Compound; Space group; Case; Theory; Remark; Result; lab value
Rh-In-Al compound Rh5InAl4; P4/mmm; -; r²SCAN; -; "mass density 8.82 g/cm3; formation energy with respect to competing phases 4 meV per atom; cohesive energy Ec 5.43 eV per atom; total density of states (TDOS) at EF 0.26 per eV per atom"; -
holmium plutonium oxide Ho6PuO12; R-3; -; r²SCAN; 4f levels left out; computed direct gap Eg^dir 1.00 eV; -
potassium lutetium zinc telluride KLuZnTe3; Cmcm; -; strained cells' stresses (r²SCAN+rVV10); -; longitudinal elastic stiffness given to AMSET 43 GPa; -
copper indium gallium telluride Cu2InGaTe4; I-4; -; r²SCAN; -; net magnetization 0.00 μ_B/atom; -
LaNi4Au8; I4/mmm; -; r²SCAN; the magnetic order is undecided; net magnetization 0.00 μ_B/atom; -
scandium vanadium oxide Sc2V4O9; P-3c1; -; r²SCAN; -; "mass density 4.58 g/cm3; formation energy with respect to competing phases 42 meV per atom; cohesive energy Ec 6.50 eV per atom"; -
Pd2HfIn; Fm-3m; -; r²SCAN; -; formation energy per atom -0.73 eV per atom; -
GeSiTe3; P-31m; -; rev-vdW-DF2; -; net magnetization 0.00 μ_B/atom; -
θ-TaN; P-6m2; -; r²SCAN; -; "shear modulus 258 GPa; tensile modulus 624 GPa"; TaN (hexagonal): Young's modulus 590 GPa
HfGeO3; R-3; -; AMSET without the carriers' screening of phonons (r²SCAN's bands fitted to HSE06's, with spin-orbit coupling); -; "Fröhlich scattering fraction for holes in the impurity-free crystal at 900 K 99 %; p-type power factor anisotropy at 900 K (AMSET, best-axis peak over worst-axis value at the same doping) 1.7; maximum p-type power factor along the best axis at 900 K from AMSET 2.6 μW/(cm K²); AMSET electrical conductivity at 900 K for a hole concentration of 10¹⁹ cm⁻³ 7 S/cm; hole drift mobility μ computed using AMSET at a carrier density of 10¹⁹ cm⁻³ and 900 K 4 cm²/Vs"; -
lanthanum manganese germanide LaMn2Ge2; I4/mmm; -; r²SCAN; -; net magnetization 0.00 μ_B/atom; net moment 0.624 μB/atom (roughly, the net moment of a noncollinear order, at 10 K, by SQUID magnetometry, on a single crystal)
MgAu2; Pnma; -; r²SCAN+rVV10; -; "a-axis plasma energy ħω_p 6.73 eV; ħω_p,b 7.17 eV; unscreened plasma frequency along c 6.90 eV; highest Drude plasma frequency along any direction 7.17 eV"; -
weberite Pb2Sb2O7(001) slab; Ima2; -; r²SCAN; may be polar; surface energy σ 1.04 J/m^2; -
Ag6Si2O7; P2/c; -; r²SCAN; -; cell volume per atom 13.4 Å³ per atom; volume 13.57 Å³/atom (diffraction)
Ca2HoZn3; P4/mmm; -; r²SCAN; -; cell volume per atom 23.4 Å³ per atom; -
titanium niobium antimonide Ti2NbSb; P4/mmm; -; phonons alone in PBEsol, at 300 K; -; electron λ_mfp(300 K) 5.3 nm; -
iron aluminum silicide Fe3AlSi2; P6/mmm; (21-32) surface; r²SCAN; -; surface energy σ 2.16 J/m^2; -
La2Ga2Sn3; C2/m; -; r²SCAN, Reuss's bound at 300 K; -; bulk modulus in the Reuss approximation at T = 300 K from the r2SCAN meta-GGA 49.4 GPa; -
tantalum silicide TaSi2; I4/mmm; -; r²SCAN; -; incompressibility 192 GPa; TaSi2 (P6422): bulk modulus 192.5 GPa (295 K, resonant ultrasound spectroscopy)
Zr-Al-Pb compound Zr5AlPb2; I4/mcm; (211) surface; r²SCAN; -; surface energy σ 1.59 J/m^2; -
lithium titanium selenide LiTiSe2; P-3m1; -; DFT-LDA; -; cell volume per atom 17.0 Å³ per atom; -
scandium indium sulfide ScInS3; Cmc21; (010) surface; r²SCAN+rVV10; -; valence band maximum below the vacuum level 6.73 eV; -
YPd4; P4/m; -; r²SCAN; -; "mass density 10.21 g/cm3; formation energy with respect to competing phases 12 meV per atom; cohesive energy Ec 4.80 eV per atom; total density of states (TDOS) at EF 0.56 per eV per atom"; -
iron germanide Fe7Ge3; C2/m; -; r²SCAN; -; "maximum atomic magnetic moment μ_max 2.80 μ_B; saturation magnetization 1.71 T; magnitude of the spin polarization at the Fermi level 29 %; E(lowest non-FM order) − E(FM) 37 meV per magnetic atom"; -